DFT results

PBEsol predicts that MoCu12 (No. 204) has a mean atomic volume of 12.3 Å³ per atom.
DSH predicts that Li8TeSe3O16 (No. 3) has an onset of the high-absorption region (α ≥ 10/μm) of 6.714 eV, a reflectivity at 589 nm of 7.012 %, a n(589 nm) of 1.720, an optical extinction coefficient at a wavelength of 589 nm of 0.000, a n(193 nm) of 2.077 and an optical extinction coefficient at a wavelength of 193 nm of 0.020.
r²SCAN-L predicts that AuSnBi (No. 166) has a DOS within ~0.2 eV of E_F of 0.462 states/eV per atom.
N12-SX gives zircon-type ScVO4 an onset of the high-absorption region (α ≥ 10/μm) of 5.061 eV, a reflectivity at 589 nm of 13.98 %, a n(589 nm) of 2.194, an optical extinction coefficient at a wavelength of 589 nm of 0.000, a n(193 nm) of 2.427 and an optical extinction coefficient at a wavelength of 193 nm of 1.074.
MACE-MPA-0 (machine-learned potential) gives Nb8Rh (No. 69) a lowest zone-center optical phonon frequency (negative if imaginary) of 109.3 cm^-1.
MACE-MPA-0 (machine-learned potential) gives ThCu2Sb2 (No. 164) an E_form of -0.38 eV atom⁻¹.
MS-PBEl gives TiCrP8 (No. 5) a DOS within ~0.2 eV of E_F of 0.342 states/eV per atom, a spin polarisation of the electronic states near the Fermi level of -48.70 % and a largest atomic spin magnetic moment of 1.487 μB.
r2SCAN predicts that Cu10AlPt (P-62m) (remark: doubtful) has a n(589 nm) of 1.732.
WC predicts that TaCo4Al3 (I4/mmm) has a magnetic moment per atom of 0.26 Bohr magnetons per atom.
HSE06 predicts that Y2ScZn6Al6 (No. 69) has a mean atomic volume of 18.1 Å³ per atom.
LAK predicts that VCoGe (No. 129) has a DOS within ~0.4 eV of E_F of 0.373 states/eV per atom.
r2SCAN gives Ga2Sn4BiAs (No. 39) (+2.4% equibiaxial strain in (001)) a largest Ga–ligand distance in the first coordination shell of 2.712 Å and a lattice strain perpendicular to the (001) planes of -2.384 %.
r2SCAN predicts that AgCu8 (No. 162) (remark: doubtful: the k-mesh, or the interpolation on it, may be too coarse) has a DOS within ~0.2 eV of E_F of 0.250 states/eV per atom.
PBEsol gives FeRh3Ni3 (No. 107) an E_form of 0.04 eV atom⁻¹.
PBEsol predicts that Ag6SbPS6 (No. 146) has an electron effective mass m* of 0.40 mₑ.
HSE06 predicts that Pt3Al (Pm-3m) (-2% biaxial strain in the (111) plane) has a DOS within ~0.2 eV of E_F of 0.474 states/eV per atom and a ⟨v_F⟩ of 5.484 10⁵ m/s.
LAK predicts that W2Re3S6Se4 (Cm) has a calculated bandgap of 0.00 eV.
HSE06+D3 gives CCl3F3Ge (C2/m) a cell length a of 12.13 Å, a unit-cell edge length b of 9.454 Å, a c lattice constant of 6.398 Å, a mass per unit volume of 2.247 g cm⁻³, a mean NN distance of 1.712 Å and a conventional-cell β of 91.99 deg.
vdW-DF3-opt2 predicts that KAgF2 (No. 51) has an E_form of -1.88 eV atom⁻¹.
PBEsol gives BaNb3O8 (P21/m) an E_form of -2.77 eV atom⁻¹.
HSE06 gives SnPb3STe3 (No. 156) a calculated bandgap of 1.01 eV.
PBEsol predicts that SnCd5S3TeSe2 (No. 8) has a mean atomic volume of 22.4 Å³ per atom.
PBEsol gives CaMgAu2Si2 (P-3m1) a DOS within ~0.2 eV of E_F of 0.316 states/eV per atom.
r2SCAN gives LuAgTeSe (No. 10) a mean atomic volume of 26.0 Å³ per atom.
r²SCAN+D3(BJ) predicts that NbF5 (No. 85) (4.5 GPa) has a calculated minimum direct band gap of 5.410 eV.
PBEsol gives Pd2Cu2Sn (C2/m) a mean atomic volume of 14.5 Å³ per atom.
r2SCAN gives BaSrAu3Al4As (No. 25) a mean atomic volume of 22.0 Å³ per atom.
HSE06 gives chalcopyrite ZnSnSb2 (uniaxially strained by +1.6% along [110]) a calculated bandgap of 0.40 eV. Measurements on unstrained ZnSnSb2 (I-42d) find a band gap of 0.4 eV.
PBEsol gives Rb3ScF6 (Fm-3m) a median energy of optical transitions of 15.11 eV.
r2SCAN predicts that MgLa2CoO6 (No. 148) (uniaxially strained by -0.8% along [0001]) has a cell length a of 5.485 Å, a c lattice constant of 13.07 Å, a mass per unit volume of 6.689 g cm⁻³, a mean NN distance of 2.002 Å, a minimum distance from Co to its nearest neighbors of 1.871 Å and a largest Co–ligand distance in the first coordination shell of 1.871 Å.
SCAN gives IrSe2 (No. 136) an E_form of -0.07 eV atom⁻¹.
LDA gives Y3Tl (Pm-3m) (-0.75% biaxial strain in the (111) plane) a DOS within ~0.2 eV of E_F of 1.469 states/eV per atom, a ⟨v_F⟩ of 2.312 10⁵ m/s, a strain energy of 0.997 meV per atom and a mean in-plane stress (negative in compression) of -0.874 GPa.